Calculated properties

| formula | space group | system | functional | remark | result | measured |
|---|---|---|---|---|---|---|
| Bi2Te3 | Pnma | - | HSE06+D3 | - | calculated Eg^dir 0.82 eV; bandgap calculated with spin–orbit coupling (SOC) 0.24 eV; crystal density 8.31 g/cm^3; energy relative to competing phases 46 meV atom⁻¹ | Bi2Te3 (R-3m): smallest direct gap 0.18 eV; Bi2Te3 (tellurobismuthite, R-3m): density 7.815 g/cm³; Bi2Te3 (tetradymite-type, R-3m): band gap 0.13 eV (300 K) |
| (10-10)-oriented YNi4In6 surface | P-6m2 | spin-restricted | r²SCAN | - | surface energy per unit area 1.0 J/m2 | - |
| Sr2Cd2P3 | C2/m | - | r²SCAN | - | ΔEf -0.9 eV/atom | - |
| CuHf6N4 | R-3m | neutral N-site vacancy | r²SCAN | - | vacancy-induced Δμ_tot 0.00 Bohr magnetons | - |
| InSbTe3 | R3m | - | HSE | - | calculated band-gap energy 0.3 eV | - |
| Na2GeOS2 | Cmc21 | - | r²SCAN | - | shear modulus G 16 GPa; modulus of elasticity 40 GPa | - |
| Ti3Se4 | P63/m | (10-10) surface | GGA-PBEsol | - | surface energy per unit area 0.8 J/m2 | - |
| (411)-oriented Mn5Co3 surface | Im-3m | - | r²SCAN | - | surface energy per unit area 2.4 J/m2 | - |
| CuF | Fm-3m | - | r²SCAN | the magnetic order is undecided | net spin moment 0.0 μ_B/atom | - |
| Nd2O2S | P-3m1 | - | HSE | 4f levels left out | calculated Eg^dir 4.49 eV; bandgap calculated with spin–orbit coupling (SOC) 3.87 eV | optical gap 4.28 eV (at an unstated temperature) |
| (20-25)-oriented Au2Cd3 surface | R-3m | - | r²SCAN | - | surface energy per unit area 0.7 J/m2 | - |
| La2Ir2In | C2/c | - | r²SCAN | - | atomic volume 24 Å3/atom | - |